Simulation summary

Q: What does vdW-DF-cx give for Zn substituting for Cu in KNa2Cu3P2 [R-3m] (1 in 12)?
A: The theoretical widest gap near the Fermi level is 0.527 eV and the theoretical gap between filled and empty levels is 0.000 eV.

Task: estimate the r2SCAN meta-GGA result for Si$_{As}$ in AlAs$_2$Ga$_3$P$_2$ [Amm2, No. 38] (1 in 8).
Answer: theoretical widest gap near the Fermi level 1.273 eV and theoretical gap between filled and empty levels 0.000 eV

Task: estimate the HSE06 hybrid DFT result for V$_{Rb}^{0}$ in Cl$_6$HgMnRb$_2$ [R$\bar{3}$, No. 148] (30-atom cell) (remark: not the ground state).
Answer: theoretical widest gap near the Fermi level 1.360 eV, theoretical gap between filled and empty levels 0.000 eV, net spin moment of the cell 14 μB and largest spin moment on one atom 4.476 μB

Q: What does HISS give for P$_{O}$ (1-fold site) in SeO$_2$ (selenium(IV) oxide) [P2$_1$2$_1$2$_1$, No. 19] (1 in 16)?
A: The theoretical widest gap near the Fermi level is 2.823 eV, the theoretical gap between filled and empty levels is 2.823 eV, the net spin moment of the cell is 1 μB and the largest spin moment on one atom is 0.515 μB.

Measurements on undoped CuGaO2 (R-3m) find a band gap of 2.55 eV (powder, optical absorption).
Q: What does DSH give for S$_{O}$ in delafossite copper(I) gallium oxide (5.56% S)?
A: The theoretical widest gap near the Fermi level is 3.057 eV and the theoretical gap between filled and empty levels is 3.057 eV.

Experiment gives undoped InGaZnO4 (R-3m) a band gap of 3.5 eV (single crystal).
Q: What does r2SCAN meta-GGA give for Cr substituting for In in InGaZnO4 [R3m] (1 in 4)?
A: The theoretical widest gap near the Fermi level is 1.579 eV and the theoretical gap between filled and empty levels is 1.579 eV.

Q: What does AM05 give for a neutral Nb vacancy in ScSi2NbO8 [I-4] (48-atom cell)?
A: The theoretical widest gap near the Fermi level is 1.522 eV and the theoretical gap between filled and empty levels is 0.000 eV.

Experimentally, undoped AgAlTe2 (I-42d) has a band gap of 2.27 eV.
Q: What does r2SCAN meta-GGA give for Co substituting for Al in AgAlTe2 [I-42d] (1 in 8)?
A: The theoretical widest gap near the Fermi level is 0.841 eV and the theoretical gap between filled and empty levels is 0.000 eV.

In experiments on undoped CuO2Sc (3-layer polytype, R-3m), the optical gap is 3.88 eV (powder, UV-vis absorption spectra).
Q: What does HSE06 hybrid DFT give for Pt$_{Sc}$ in 3R-CuO$_2$Sc (1 in 7) (remark: doubtful)?
A: The theoretical widest gap near the Fermi level is 1.319 eV.

Q: What does r2SCAN meta-GGA give for As$_2$BGa$_2$Sb [Cm, No. 8]?
A: The theoretical widest gap near the Fermi level is 0.909 eV and the theoretical gap between filled and empty levels is 0.909 eV.

Q: What does HSE06 hybrid DFT give for BaNbO$_3$ [P6$_3$/mmc, No. 194]?
A: The theoretical widest gap near the Fermi level is 1.507 eV and the theoretical gap between filled and empty levels is 0.860 eV.

In the lab, MoSe2 (P63/mmc) shows a band gap of 1.1 eV (n-type).
Q: What does rVV10 give for Zr substituting for Mo in 2H-MoSe2 [P63/mmc] (1 in 8)?
A: The theoretical widest gap near the Fermi level is 0.514 eV and the theoretical gap between filled and empty levels is 0.000 eV.